{"compound": "Li16Ca8Si7O28(O2)2", "space_group": "I-42m", "method": "HSE", "calculated smallest direct gap [eV]": 5.26, "calculated density [g cm⁻³]": 2.86, "energy above the convex hull of competing phases [meV per atom]": 72}
{"compound": "Cd4Cl2F4HIO", "space_group": "No. 166", "method": "HSE06+D3", "calculated smallest direct gap [eV]": 2.39, "calculated band gap in the presence of spin-orbit coupling [eV]": 2.20, "calculated density [g cm⁻³]": 5.45, "energy above the convex hull of competing phases [meV per atom]": 51}
{"compound": "As2MgO6", "space_group": "No. 136", "method": "HSE", "calculated smallest direct gap [eV]": 2.86, "calculated density [g cm⁻³]": 5.36, "energy above the convex hull of competing phases [meV per atom]": 126}
{"compound": "BeCdPo2", "space_group": "No. 122", "method": "HSE", "calculated smallest direct gap [eV]": 1.12, "calculated band gap in the presence of spin-orbit coupling [eV]": 0.28}
{"compound": "S11Sb2Ti4", "space_group": "No. 2", "method": "HSE", "calculated smallest direct gap [eV]": 0.68, "calculated band gap in the presence of spin-orbit coupling [eV]": 0.65}
{"compound": "Cu4Se4Ti", "space_group": "No. 121", "method": "HSE", "calculated smallest direct gap [eV]": 2.49, "calculated density [g cm⁻³]": 5.62, "energy above the convex hull of competing phases [meV per atom]": -56, "observed": "Cu4Se4Ti (cubic, sulvanite-related 2x2x2 superstructure, F-43c): smallest direct gap 1.31 eV (powder, diffuse reflectance)"}
{"compound": "B3BiO6", "space_group": "No. 5", "method": "HSE", "calculated smallest direct gap [eV]": 5.84}
{"compound": "AlLiTe2", "space_group": "No. 33", "method": "HSE06+D3", "calculated smallest direct gap [eV]": 3.27, "calculated density [g cm⁻³]": 4.28}
{"compound": "N6Sc2Th3", "space_group": "No. 167", "method": "HSEsol", "calculated smallest direct gap [eV]": 2.42, "calculated band gap in the presence of spin-orbit coupling [eV]": 2.29, "calculated density [g cm⁻³]": 9.41, "energy above the convex hull of competing phases [meV per atom]": 77}
{"compound": "Al2CoGaO6", "space_group": "No. 7", "method": "HSE", "calculated smallest direct gap [eV]": 4.00, "calculated band gap in the presence of spin-orbit coupling [eV]": 3.95}
{"compound": "La2MgO4", "space_group": "No. 129", "method": "HSE", "calculated smallest direct gap [eV]": 4.83, "calculated density [g cm⁻³]": 6.10, "energy above the convex hull of competing phases [meV per atom]": 82}
{"compound": "DyO4Pa", "space_group": "No. 131", "method": "HSE", "remark": "4f levels left out", "calculated smallest direct gap [eV]": 4.66}
{"compound": "Al4CaLi2Te8", "space_group": "No. 81", "method": "HSE", "calculated smallest direct gap [eV]": 2.90}
{"compound": "Be2N2Sr", "space_group": "No. 127", "method": "HSE", "calculated smallest direct gap [eV]": 1.92, "calculated band gap in the presence of spin-orbit coupling [eV]": 1.92}
{"compound": "As2MgSi", "space_group": "No. 33", "method": "r²SCAN", "calculated smallest direct gap [eV]": 1.97, "observed": "As2MgSi (I-42d): band gap 1.83 eV"}
{"compound": "CaCuGaLaO5", "space_group": "No. 8", "method": "HSE", "calculated smallest direct gap [eV]": 3.65}
{"compound": "O4SrZn3", "space_group": "No. 36", "method": "HSE", "calculated smallest direct gap [eV]": 3.03, "calculated band gap in the presence of spin-orbit coupling [eV]": 3.03}
{"compound": "Nb12O44Sn7", "space_group": "No. 2", "method": "HSE", "calculated smallest direct gap [eV]": 4.26}
{"compound": "K2SbH", "space_group": "I4mm", "method": "HSE", "calculated smallest direct gap [eV]": 2.05, "calculated band gap in the presence of spin-orbit coupling [eV]": 1.88}
{"compound": "As2O5Ti", "space_group": "No. 4", "method": "HSE", "calculated smallest direct gap [eV]": 4.88, "calculated band gap in the presence of spin-orbit coupling [eV]": 4.76, "calculated density [g cm⁻³]": 2.94, "energy above the convex hull of competing phases [meV per atom]": 35}
{"compound": "CSi", "space_group": "No. 186", "method": "HSE", "calculated smallest direct gap [eV]": 3.41, "observed": "CSi (cubic, F-43m): smallest direct gap 6.0 eV (300 K)"}
{"compound": "Ba3O4", "space_group": "No. 139", "method": "HSE", "calculated smallest direct gap [eV]": 3.05, "calculated band gap in the presence of spin-orbit coupling [eV]": 2.68}
{"compound": "K2MgS2", "space_group": "Ibam", "method": "HSE", "calculated smallest direct gap [eV]": 4.12, "calculated density [g cm⁻³]": 1.99, "energy above the convex hull of competing phases [meV per atom]": -36}
{"compound": "Ba3Cu2O5", "space_group": "Immm", "method": "HSE", "calculated smallest direct gap [eV]": 2.78}